NaO₃Ta (Im3̄)
functional: r2SCAN
formation energy: -2.90 eV per atom
observed: NaO3Ta (orthorhombic perovskite, Pnma): formation enthalpy -1378 kJ/mol (powder, 298 K, oxide melt solution calorimetry with thermochemical cycle)

BrGd₄O₄Pb (P4₂/mmc)
functional: r2SCAN+rVV10
formation energy: -2.98 eV per atom

AlCsF₄ (P4/nbm)
functional: PBE
formation energy: -3.32 eV per atom

Li8CrO6 (P63cm)
functional: r2SCAN
formation energy: -2.10 eV per atom

Al₂NbO₆Rb (P3̄1m)
functional: r2SCAN+rVV10
formation energy: -2.89 eV per atom

B₆MgVW (R3m)
functional: PBE
formation energy: -0.42 eV per atom

Lu₂O₄Zn (Fd3̄m)
functional: r2SCAN
formation energy: -3.08 eV per atom

As₃IrRuS (P1̄)
functional: r2SCAN
formation energy: -0.54 eV per atom

O₃RbV (P4mm)
functional: r2SCAN
formation energy: -2.41 eV per atom

CsF₂Mn (P4/mmm)
functional: r2SCAN+U
formation energy: -2.26 eV per atom

AgLi₃S₂ (Ibam)
functional: PBE
formation energy: -1.04 eV per atom

F₄RbTi (Imma)
functional: r2SCAN
formation energy: -3.47 eV per atom

quaternary Heusler AlCoFeV (F4̄3m)
functional: r2SCAN
formation energy: -0.34 eV per atom

UOsIrSi2 (P4/nmm)
functional: r2SCAN
formation energy: -0.79 eV per atom

Ba₄O₁₂TiZr₃ (Im3̄m)
functional: HSE06
formation energy: -3.36 eV per atom

CsLu3As2Se2 (R-3m)
functional: r2SCAN
formation energy: -1.81 eV per atom

BaF₆Ge (R3̄m)
functional: r2SCAN+rVV10
formation energy: -3.42 eV per atom

Ga₃K (I4̄m2)
functional: r2SCAN
formation energy: -0.23 eV per atom

CoMn₂Sb (Cmcm)
functional: r2SCAN
formation energy: -0.04 eV per atom

MnCrO2 (C2/c)
functional: r2SCAN
formation energy: -1.76 eV per atom

MgAgSb (C2/m)
functional: r2SCAN
formation energy: -0.19 eV per atom

Cr₂H₃O₆V (P2₁2₁2₁)
functional: r2SCAN+U+rVV10
formation energy: -1.96 eV per atom

GePH4Cl3 (R3m)
functional: r2SCAN+D4
formation energy: -0.53 eV per atom

BBa₂F₇ (I4̄m2)
functional: PBEsol
formation energy: -3.46 eV per atom

ordered Hf₀.₅Zr₀.₅N (P6₃/mmc), nonmagnetic calculation
functional: r2SCAN
formation energy: -1.91 eV per atom

AlLiS₆Zr₂ (P3̄1m)
functional: r2SCAN+rVV10
formation energy: -1.61 eV per atom

BiLaO₆Ra₂ (R3̄)
functional: PBEsol
formation energy: -2.39 eV per atom

Li₃Ni₄O₈Sb (C2/m)
functional: r2SCAN+U
formation energy: -1.65 eV per atom

CdPt₂Sr (Cmcm)
functional: PBE
formation energy: -0.52 eV per atom

CoFeMg₂O₄ (Imma)
functional: r2SCAN+U
formation energy: -2.18 eV per atom

Mg4CdS5 (I4/m)
functional: HSEsol
formation energy: -1.43 eV per atom

Co₂Ni (Pnma)
functional: r2SCAN
formation energy: 0.00 eV per atom